Calculated properties

[revPBE+D3(BJ)] AuCuSn2 in P-3m1, (10-10) in-plane biaxial strain of -1.5%: volume per atom = 20.1 Å³ per atom
[PET-OMat-S (machine-learned potential)] Cs2AuScCl6 in P-3m1: volume per atom = 31.6 Å³ per atom
[DFT (PBEsol)] Pd: volume per atom = 14.6 Å³ per atom; vs measured: volume 14.71 Å³/atom (diffraction)
[PET-OMat-S (machine-learned potential)] ordered Hf0.5Ti0.5MoSi2 in Pm: volume per atom = 15.0 Å³ per atom
[PET-OMat-S (machine-learned potential)] cuprite (Cu2O), (001) in-plane biaxial strain of -0.75%: volume per atom = 13.1 Å³ per atom; vs measured: unstrained Cu2O (Pn-3m): volume 12.97 Å³/atom (diffraction)
[MACE-MPA-0 (machine-learned potential)] NbWCr2N2 in P4/nmm, (100) in-plane biaxial strain of +1.5%: volume per atom = 11.2 Å³ per atom
[SevenNet-l3i5 (machine-learned potential)] RbYMn2O6 in P-6m2: volume per atom = 13.0 Å³ per atom
[PBE+D3(BJ)] SnSTe in P-3m1: volume per atom = 26.7 Å³ per atom
[DFT (PBEsol)] cubic BaTiO3, (110) in-plane biaxial strain of +3%: volume per atom = 13.2 Å³ per atom; vs measured: unstrained BaTiO3 (Pm-3m): volume 12.86 Å³/atom (diffraction)
[DFT (PBE)] spinel ZnCr2S4, (001) in-plane biaxial strain of -2.4%: volume per atom = 17.6 Å³ per atom; vs measured: unstrained ZnCr2S4 (Fd-3m): volume 17.78 Å³/atom (diffraction)
[DFT (PBEsol)] Au2PbGeSe4 in I-4: volume per atom = 27.6 Å³ per atom
[DFT (PBEsol)] ordered TiTa0.5Nb0.5Co4 in R3m, +1.5% uniaxial deformation along [11-20]: volume per atom = 12.0 Å³ per atom
[MACE-MPA-0 (machine-learned potential)] Fe13Sn3 in Pm-3m, at 10 GPa: volume per atom = 12.6 Å³ per atom
[MACE-MPA-0 (machine-learned potential)] MgTiO3 in P4mm: volume per atom = 13.1 Å³ per atom; vs measured: MgTiO3 (R-3): volume 10.25 Å³/atom (diffraction)
[DFT (PBEsol)] In2AsSb in P-4m2: volume per atom = 31.3 Å³ per atom
[GFN1-xTB (tight binding)] ordered Sn0.5Ge0.25Si0.25 in R3m, (0001) in-plane biaxial strain of +3.6%: volume per atom = 28.9 Å³ per atom